First-principles data

PBEsol+D3(BJ) gives diamond (carbon) (+3% biaxial (110) strain at constant perpendicular cell length) (remark: without LO-TO splitting) a top zone-centre optical mode of 1285 cm⁻¹. Experimentally, unstrained C (diamond, Fd-3m) has a highest zone-centre phonon of 1332 cm⁻¹ (single crystal, T2g, Raman). r2SCAN gives La₅Pb₃ (space group P6₃/mcm) a DOS near EF (about ±0.4 eV) of 0.880 states/eV per atom. PBEsol predicts that InGa₂N₃ (space group I4̄m2) (remark: doubtful) has a direction-averaged optical dielectric constant of 7.230 and an orientationally averaged refractive index in the long-wavelength limit of 2.689. Measurements on InGa2N3 (alloy, P63mc) find an electronic permittivity of 5.48 (film, NIR-UV spectroscopic ellipsometry). r2SCAN predicts that BaSrHf2O6 (space group Fm-3m) (remark: doubtful: it includes the strain energy of another functional's geometry) has a formation energy of -3.73 eV atom⁻¹. PBEsol predicts that MgZnSi₂N₄ (space group P2₁) (+1.5% (001) biaxial strain) has a longest Zn–neighbour distance in the first coordination sphere of 2.075 Å and a strain along the (001) plane normal of -1.106 %. r2SCAN predicts that Mg2SnTiO6 (space group Pmm2) has a V/N of 13.1 Å^3/atom. PET-OMat-S (machine-learned potential) predicts that TaNbNi₂Al₄ (space group Cm) (remark: without LO-TO splitting) has a top zone-centre optical mode of 369 cm⁻¹. PBEsol predicts that PdAu (space group P4/nmm) (remark: doubtful: the average over energy may be far from the value at the Fermi level itself, and can even change the other way) has a DOS near EF (about ±0.4 eV) of 0.777 states/eV per atom. PBE predicts that δ′-niobium mononitride (space group P6₃/mmc) (+1.6% strain applied along the [0001] axis) has a DOS near EF (about ±0.2 eV) of 0.194 states/eV per atom, a ⟨vF⟩ of 4.410 10⁵ m/s, a strain-induced change in total energy of 4.605 meV/atom and a tension-positive uniaxial stress of 8.564 GPa. r2SCAN gives FeSi-type RuSi (space group P213) a calculated bandgap of 0.29 eV. Measurements on RuSi (P213) find a band gap of 0.26 eV (electrical transport). r2SCAN predicts that ordered Hf₀.₂₅Zr₀.₇₅S₂ (space group Pmmm) has a formation energy of -1.51 eV atom⁻¹. PBE predicts that GeBiInSe₄ (space group I4̄m2) (pressurized to 2 GPa) has a unit-cell parameter a of 5.742 Å, a lattice parameter c of 11.10 Å, a ρ of 6.464 g/cm³, a mean nearest-neighbour (NN) spacing of 2.718 Å and an avg. 1NN shell distance (Se site) of 2.833 Å. PW91 predicts that β-manganese dioxide (remark: not the ground state) has a magnetization M of 0.99 μB per atom. LDA gives cubic hafnium(IV) nitride (space group I4̄3d) an electron effective mass m* of 0.33 mₑ. PBEsol predicts that WMo₂S₆ (space group P3m1) (uniaxially strained by +2% along [112̄0], zero transverse strain) has a mh* (harmonic average over directions) of 0.630 mₑ. MACE-MPA-0 (machine-learned potential) gives BaPbTi2O6 (space group P4mm) a V/N of 14.3 Å^3/atom.